At the BEEF-vdW level, orthorhombic-II hafnia shows an onset of strong absorption (10 per μm) of 5.061 eV, a reflectance at 589 nm of 17.40 %, a refractive index at 589 nm of 2.432, an extinction coefficient at 589 nm of 0.000, a refractive index at 193 nm of 3.207 and an extinction coefficient at 193 nm of 1.017. When HfO2 (phase not stated) is measured, the refractive index is 1.95 (infrared).
According to HSE06 hybrid DFT, monoclinic K3AsP2 in C2/c, #15 (+1.6% axial strain in the [100] direction) has a calculated band gap of 1.29 eV.
At the PET-OMAD-S (machine-learned potential) level, KTlCa2Br6 in R3 shows a shear modulus (Hill average) of 7.37 GPa, a Young's modulus (Hill average) of 19.84 GPa, an elastic constant C11 of 34.29 GPa, an elastic constant C12 of 20.58 GPa, an elastic constant C13 of 16.29 GPa and an elastic constant C33 of 23.81 GPa.
According to r2SCAN meta-GGA, orthorhombic Cd2LaSrSi2 in Pmma, #51 has a density of 5.454 g/cm³, a mean distance to the nearest neighbour of 2.849 Å, a lattice constant a of 8.836 Å, a lattice constant b of 4.492 Å, a lattice constant c of 7.786 Å and a mean distance from the Cd site to its 3 nearest neighbours of 2.595 Å.
According to HLE17, rhombohedral CaPO3 in R-3, #148 has a calculated smallest direct gap of 2.838 eV.
At the HSE06 hybrid DFT level, monoclinic bismuth tungstate (Bi2WO6) in C2/m, #12 (biaxial ε_∥ = -1%, (100) plane) shows a calculated smallest direct gap of 3.214 eV.
According to r2SCAN meta-GGA, tetragonal Ni5Co4Mo3 in P4/mmm, #123 (-1.5% axial strain in the [110] direction) has a lattice constant a of 3.535 Å, a lattice constant c of 10.96 Å, a density of 9.908 g/cm³, a mean distance to the nearest neighbour of 2.477 Å, a shortest distance from Ni to its first shell of neighbours of 2.477 Å and a longest distance from Ni to its first shell of neighbours of 2.597 Å.
At the PBEsol+DMFT level, MoIr3 in I4/mmm shows a calculated band gap of 0.00 eV.
At the PET-OMat-S (machine-learned potential) level, trigonal Al6Cu2NiPt in P3m1, #156 (+1% equibiaxial strain in (0001), other strain components zero) shows an energy relative to the unstrained cell of 2.516 meV/atom and a mean in-plane stress, positive in tension of 2.619 GPa.
According to r2SCAN meta-GGA, NpBr3 in P63/m (+2.4% biaxial strain in the (0001) plane) has a volume of 31.1 Å³/atom. Measurements on unstrained NpBr3 (P63/m) find a volume of 29.73 Å³/atom (diffraction).
At the HISS level, tetragonal Pd2SrSi2 in P4/nmm, #129 shows a calculated band gap of 0.00 eV.
According to HSE06 hybrid DFT, hexagonal Co3Si in P63/mmc, #194 (+3% strain along [0001], no Poisson relaxation) has a density of states within about 0.2 eV of the Fermi level of 0.499 states/eV per atom, an energy relative to the unstrained cell of 14.03 meV/atom and a uniaxial stress, positive in tension of 14.64 GPa.